Computed values

Li2MgMnPd4 [R-3m], ε_biax = -2.4% in the (0001) plane
functional: DFT (PBE)
mean density of states in a window of roughly ±0.2 eV centred on E_F: 0.235 states/eV per atom
degree of spin polarisation around E_F: -3.94 %
largest single-site spin moment (m_max): 3.985 Bohr magnetons

TiSiC2 [P63mc], +2% biaxial strain in the (0001) plane
functional: DFT (r2SCAN)
calculated direct gap E_g,dir: 1.347 eV

BiFeO3 [P4mm], +3% biaxial strain in the (001) plane
functional: rev-vdW-DF2
net magnetization: 0.00 μ_B/atom
measured: BiFeO3 (perovskite): saturation moment per atom = 0.01 μB (in a saturating field, 5 K, weak ferromagnetism of canted antiferromagnet, epitaxial film, SQUID magnetometry)

plumbous fluoride [Fm-3m], ε_biax = +2.4% in the (001) plane
functional: WC+SOC
calculated energy band gap: 4.02 eV
measured: unstrained PbF2 (cubic, Fm-3m): band gap = 5.0 eV

KOs2S6 [Fd-3m]
functional: DFT (PBE)
mean density of states in a window of roughly ±0.4 eV centred on E_F: 0.915 states/eV per atom

ideal β-cristobalite germanium(IV) oxide, ε_biax = -2% in the (110) plane
functional: PBE+D3(BJ)
calculated direct gap E_g,dir: 2.612 eV
measured: unstrained GeO2 (rutile, P42/mnm): band gap = 4.68 eV (10 K, optical absorption)

Mo4SSe7 [P3m1], -1% biaxial strain in the (0001) plane
functional: PBE+D3(BJ)
CBM effective mass: 0.55 mₑ

rutile TiO2 [P42/mnm]
functional: DFT (PBEsol)
cell volume per atom: 10.4 Å³/atom
measured: volume = 10.40 Å³/atom (diffraction)

tetragonal moly disilicide
functional: DFT (PBEsol)
polycrystalline transverse sound velocity: 5.474 km/s
elastic Debye temperature θ_D: 756.9 K
measured: Debye temperature = 759 K (single crystal, from elastic constants, from pulse-echo elastic constants at room temperature)

ordered In0.5Al0.5P0.5Sb0.5 [P3m1]
functional: DFT (PBEsol)
elastic tensor component C44: 22.59 GPa
Hill-averaged Poisson ratio: 0.290
Vickers hardness H_V from an empirical formula: 4.334 GPa
longitudinal wave speed c_L in a polycrystal: 4.645 km/s
polycrystalline transverse sound velocity: 2.527 km/s
elastic Debye temperature θ_D: 279.1 K

open-framework elemental silicon (Si24) [Cmcm]
functional: DFT (PBEsol)
lowest zone-center optical phonon frequency (negative if imaginary): 54.76 cm^-1

LaAuGe [P63mc]
functional: DFT (PBEsol)
cell volume per atom: 22.9 Å³/atom
measured: volume = 23.45 Å³/atom (diffraction)

Er2Ni3Sn5 [Ibam]
functional: DFT (PBE)
unit cell dimension a: 10.35 angstrom
b: 12.54 angstrom
unit-cell parameter c: 6.339 angstrom

ilmenite-type magnesium titanium trioxide
functional: DFT (PBE)
E_form: -2.98 eV per atom
measured: formation enthalpy = -1572.6 kJ/mol, or -3.2597 eV/atom (298.15 K, solution calorimetry)

ordered Cs0.5Rb0.5SrI3 [P4/mmm], 2 GPa
functional: DFT (PBE)
calculated energy band gap: 3.64 eV

TiWAl2 [P4/mmm]
functional: DFT (PBE)
calculated energy band gap: 0.00 eV

AuIn3 [Pm-3n]
functional: DFT (PBE)
cell volume per atom: 24.8 Å³/atom

Ca2BiTaO6 [I4/m]
functional: DFT (LDA)
cell volume per atom: 13.6 Å³/atom

ordered In0.5Ga0.5Sb [P3m1], ε_[1-100] = -3%, uniaxial
functional: PET-OMAD-S (machine-learned potential)
lowest zone-center optical phonon frequency (negative if imaginary): 30.77 cm^-1

LuVS4 [I41/amd], ε_[110] = -3%, uniaxial
functional: RPBE
calculated direct gap E_g,dir: 0.720 eV

RbV2O5 [Pmmn]
functional: DFT (r2SCAN)
largest single-site spin moment (m_max): 0.589 Bohr magnetons

Mg3ZnSi2O8 [R-3m]
functional: DFT (PBEsol)
m_h* (harmonic average over directions): 1.387 mₑ

Sn2ZnO3 [P4mm]
functional: rev-vdW-DF2
CBM effective mass: 0.92 mₑ

Janus SnSSe [P3m1]
functional: PBE+D3(BJ)
calculated direct gap E_g,dir: 1.234 eV